ZrAl2Ge (I4/mmm) by DFT-PBEsol => c13 46.84 GPa, c33 205.3 GPa, c44 62.66 GPa, ν_VRH 0.233, v_L (polycrystal) 6.314 km/s, S-wave velocity of the polycrystalline material 3.727 km/s
ScBN2 (R3m) by optB88-vdW => heat of formation -0.93 eV per atom
KLaS2 (R-3m) by MACE-MPA-0 (machine-learned potential) => V/N 29.5 Å³ per atom [measured: volume = 28.79 Å³/atom (300 K, diffraction)]
InGa2Sb3 (Cmc21) by PET-OMAD-S (machine-learned potential) => V/N 30.4 Å³ per atom
BaScF5 (P4/mmm) by DFT (r2SCAN) => average electron effective mass 3.36 m_0
Ag3TiAl4 (P4/mmm) by DFT (r2SCAN) => lowest ω_opt(Γ) (< 0 if imaginary) 44.22 cm^-1
Ga2PN (P4/mmm) by GAM => theoretical VBM–CBM gap 0.00 eV
Rh2CdIn (P4/mmm) by PET-OMat-S (machine-learned potential) => V/N 16.9 Å³ per atom
TaV4 (I4/m) by vdW-DF-cx => density of states within about 0.4 eV of the Fermi energy 1.585 states/eV per atom
CaAl2Ge2O8 (P-3) by rigid-ion Morse (force field) (remark: without LO-TO splitting) => maximum zone-center phonon frequency (no LO-TO splitting) 974 cm^-1
MgPbHgSnTe4 (P2/m) by PET-MAD-S 1.6 (machine-learned potential) => lowest ω_opt(Γ) (< 0 if imaginary) 25.07 cm^-1
K2SeSO8 (P1) by PBE0 (remark: doubtful: it relaxed to a cell whose proportions differ from the given one's by over 8%) => theoretical VBM–CBM gap 6.74 eV
Ir2PdZn3 (Cmmm) by hybrid DFT (HSE06) => V/N 13.7 Å³ per atom
β-cristobalite-type GeO2 (I-42d), +2% biaxial strain in the (001) plane by DFT (r2SCAN) => V/N 16.4 Å³ per atom [measured: unstrained GeO2 (P42/mnm): volume = 9.26 Å³/atom (diffraction)]
Y2ZrN3 (I4/mmm) by SCAN => density of states within about 0.2 eV of the Fermi energy 0.180 states/eV per atom
CaPbSe2 (R-3m) by DFT-PBEsol => hole conductivity effective mass (directional harmonic mean) 0.266 m_0, Hill shear modulus 30.09 GPa, Hill-averaged Young's modulus 75.83 GPa, c11 88.17 GPa, c12 27.38 GPa
Hf2Cu3Ga (R-3m) by PET-OMat-S (machine-learned potential) (remark: without LO-TO splitting) => maximum zone-center phonon frequency (no LO-TO splitting) 285 cm^-1
MgZn3Se4 (Pmm2) by PET-OMat-S (machine-learned potential) (remark: without LO-TO splitting) => maximum zone-center phonon frequency (no LO-TO splitting) 293 cm^-1
C40 VSi2 (P6222), +2.4% uniaxial strain along [11-20] by DFT (r2SCAN) => lowest ω_opt(Γ) (< 0 if imaginary) 157.6 cm^-1
GeSiC2 (R3m), at 20 GPa by PBEsol on HSE06 bands+SOC (remark: doubtful) => electron mobility (directional average, 300 K) 1079 cm2/V·s, basal-plane electron mobility at 300 K 963.5 cm2/V·s, electron mobility parallel to c at 300 K 1310 cm2/V·s, isotropically averaged hole mobility (T = 300 K) 350.8 cm2/V·s, in-plane (ab) hole mobility at 300 K 499.2 cm2/V·s, μ_h (∥ c, 300 K) 53.88 cm2/V·s
Mo4Cu (I4/m), on the lattice of Mo4Ag by DFT (r2SCAN) => c-axis resistivity–mean free path product 7.581 10⁻¹⁶ Ω m²
LiSi2P3 (Imm2), +1.5% shear strain between [001] and [100] by DFT-PBEsol (remark: without LO-TO splitting) => maximum zone-center phonon frequency (no LO-TO splitting) 518 cm^-1
AgCu2I4 (P-42m), -2.4% biaxial strain in the (001) plane by DFT-PBEsol (remark: doubtful: the average over energy may be far from the value at the Fermi level itself, and can even change the other way) => density of states within about 0.2 eV of the Fermi energy 0.692 states/eV per atom
Ti3MoAl2C2 (P3m1) by DFT-PBEsol => bulk modulus K 161 GPa